In experiments on Hf3N4 (I-43d), the bulk modulus is 227 GPa (cubic (c-Hf3N4)). When cubic Hf3N4 is calculated with r2SCAN+D4, the bulk modulus is 223 GPa.
When L12 FeNi3 [Pm-3m] is calculated with PBE+D3, the bulk modulus is 213 GPa.
Experiment gives Fe4O5 (Cmcm) a bulk modulus of 190 GPa (single-crystal and powder X-ray diffraction in neon). We ran B3LYP on Fe4O5 [Cmcm] and found that its bulk modulus is 176 GPa.
As measured, NiAl (Pm-3m) has a bulk modulus of 166 GPa. When beta-NiAl is calculated with r2SCANh, the bulk modulus is 181 GPa.
We ran PBEsol, Reuss's bound at 300 K, on the crystal relaxed again in that on inverse spinel MgIn2S4 [Imma, #74] and found that its bulk modulus is 70 GPa.
In the lab, CoAl (Pm-3m) shows a bulk modulus of 162 GPa. We ran LAK on B2 CoAl [Pm-3m] and found that its bulk modulus is 133 GPa.
When Rb2CuCl4 [Cmce] is calculated with BEEF-vdW, the bulk modulus is 14 GPa.
In the lab, Re (P63/mmc) shows a bulk modulus of 372 GPa (298 K, isothermal). We ran PBE on hcp Re [P6_3/mmc, #194] and found that its bulk modulus is 367 GPa.
In the lab, CsI (Pm-3m) shows a bulk modulus of 12.4 GPa (single crystal, 295 K, from single-crystal elastic constants). We ran AM05 on CsCl-type CsI and found that its bulk modulus is 10 GPa.
When EuF2 (Fm-3m) is measured, the bulk modulus is 64.4 GPa (fluorite, single crystal, 300 K, adiabatic, from single-crystal constants, ultrasonic pulse). We ran PBE on fluorite EuF2 and found that its bulk modulus is 66 GPa.
Measurements on CuWO4 (P-1) find a bulk modulus of 139 GPa. We ran revTPSS on triclinic CuWO4 and found that its bulk modulus is 104 GPa.
We ran LDA on layered perovskite Sr2RuO4 [I4/mmm, #139] and found that its bulk modulus is 168 GPa.
Experiment gives CePO4 (P21/c) a bulk modulus of 121 GPa (polycrystal). When monazite-type CePO4 is calculated with BLYP, the bulk modulus is 97 GPa.
We ran PBE+D3 on Bi2Ge3O9 [P6_3/m, #176] and found that its bulk modulus is 48 GPa.
We ran vdW-DF2, Reuss's bound, as under hydrostatic pressure on ReB4 [P6_3/mmc, #194] and found that its bulk modulus is 269 GPa.
When SrSe (Fm-3m) is measured, the bulk modulus is 45 GPa. We ran revPBE on rocksalt SrSe [Fm-3m, #225] and found that its bulk modulus is 38 GPa.